Calculations on Nb2Ni (space group P4/nmm) (on the lattice of Nb2Pd) with optPBE-vdW yield a theoretical band gap of 0.00 eV. With PBEsol, we obtain for VSnPtTe₆ (space group Cm) a magnetization M of 0.15 μ_B/atom. With r²SCAN, we obtain for Sn₂N₃O₁₀ (space group Cm) a DOS within ~0.4 eV of E_F of 0.221 states/eV per atom. Calculations on Hg3Zn2CdSe3Te3 (space group Cm) with r²SCAN yield a theoretical band gap of 0.00 eV. With SevenNet-0 (machine-learned potential), we obtain for CoRu₇ (space group Fm3̄m) an E_form of 0.08 eV per atom. Calculations on Sn₂Se₃ (space group R3̄m) with optB86b-vdW yield a DOS within ~0.2 eV of E_F of 0.179 states/eV per atom. With OFR2, we obtain for Cr₂PdTe₆ (space group P3̄1m) (+0.5% strain applied along the [112̄0] axis) a theoretical band gap of 0.00 eV. With PET-MAD-S 1.6 (machine-learned potential), we obtain for Rb₂GeH₅F (space group I4mm) a c44 of 8.08 GPa, a ν_VRH of 0.287, a polycrystalline longitudinal elastic wave velocity v_l of 3.020 km s⁻¹, a polycrystalline shear wave velocity of 1.651 km s⁻¹ and a θ_D from the mean sound velocity of 216.4 K. With r²SCAN, we obtain for HfVS₃Se (space group Pm) a DOS within ~0.2 eV of E_F of 0.301 states/eV per atom, a spin polarization P close to the Fermi level of 76.58 % and a largest atomic spin magnetic moment of 1.270 μB. Calculations on La₂SiBr₂ (space group R3̄m) with optB88-vdW yield an E_form of -1.66 eV per atom. With SevenNet-l3i5 (machine-learned potential), we obtain for VMo2C2 (space group R-3m) a bulk modulus B of 266 GPa. Calculations on Ba5Hf4O13 (space group I4/mmm) (+1% uniaxial strain along [001]) with r²SCAN yield an average electron effective mass of 0.82 mₑ. With r²SCAN, we obtain for Nb₅Ir₇ (space group Pmm2) (at 8 gigapascals) a d_max from Ir to its first coordination shell of 2.887 angstrom and a volume change of -2.624 %. With PBEsol, we obtain for Ga₂S₂Te (space group I4₁md) (ε = +1% along [100], all other strain components zero) an E_strained − E_unstrained of 0.328 meV atom⁻¹ and a uniaxial stress (+ tensile, − compressive) of 0.578 GPa. With RS-DDH, we obtain for Cs₂NiIClBr₂ (space group Pm) a theoretical E_g^dir of 4.505 eV. Calculations on Cs3FeS4 (space group I4/mmm) with r²SCAN (remark: not the ground state) yield a magnetization M of 0.63 μ_B/atom. Calculations on PbSiO₄ (space group F4̄3m) with r²SCAN yield an E_form of -1.62 eV per atom. With optB88-vdW, we obtain for Nb3Si5C8 (space group P3m1) a DOS within ~0.4 eV of E_F of 0.352 states/eV per atom. Calculations on γ-Si₃N₄ (space group Fd3̄m) with r²SCAN0 yield a theoretical E_g^dir of 5.973 eV. In experiments on it, the band gap is 4.85 eV (powder, soft X-ray emission and absorption). With LDA, we obtain for hexagonal Cr₂N (remark: doubtful: it includes the strain energy of another functional's geometry) an E_form of -0.70 eV per atom. As measured, it has a formation enthalpy of -125.5 kJ/mol (hexagonal, 298 K). Calculations on Li₂BaSiO₄ (space group I4̄2m) ((100) in-plane biaxial strain of +1%) with GW (G0W0 from HSE06) yield a theoretical E_g^dir of 7.504 eV and a median ħω of optical transitions of 13.84 eV. Calculations on Ga₄Se₃S (space group P6₃mc) (at 4.5 gigapascals) with LDA yield a theoretical band gap of 0.84 eV. With HSE06, we obtain for KUF₆ (space group R3̄) an E_form of -3.69 eV per atom. When KUF6 (C2/m) is measured, the formation enthalpy is -2715 kJ/mol (298.15 K, solution calorimetry). Calculations on Co5PtNi2 (space group I4/mmm) with r²SCAN yield a magnetization M of 1.42 μ_B/atom. With MGGAC, we obtain for Mn₂PdAu₃ (space group Cmmm) a DOS within ~0.4 eV of E_F of 0.378 states/eV per atom and a largest atomic spin magnetic moment of 4.224 μB. With r²SCAN, we obtain for HfCoGa2 (space group Cmcm) (+2% biaxial strain in the (100) plane) a cell volume per atom of 15.2 Å³/atom. Experimentally, unstrained HfCoGa2 (I4mm) has a volume of 15.17 Å³/atom (diffraction). With r²SCAN, we obtain for Sc₃SnN₂ (space group P6₃/mmc) (at 6 gigapascals) a reflectivity at 589 nm of 52.18 %, a refractive index at a wavelength of 589 nm of 2.592, a refractive index at a wavelength of 193 nm of 1.766 and a k (193 nm) of 1.931. Calculations on Y₄Cu₄Se₃STe₄ (space group Pm) with PBEsol yield an E_form of -1.03 eV per atom. With PET-OMat-S (machine-learned potential), we obtain for Fe₅Al₂Si (space group Fmmm) a bulk modulus B of 173 GPa. Calculations on MgLi5Mn3Ni3 (space group Imm2) with HSE06 yield a magnetization M of 1.18 μ_B/atom. With HSE06, we obtain for CaCd₂O₃ (space group Cmmm) an E_form of -1.38 eV per atom. Calculations on SnPt₄S₇Se₃ (space group P3m1) with rev-vdW-DF2 yield a cell volume per atom of 19.8 Å³/atom.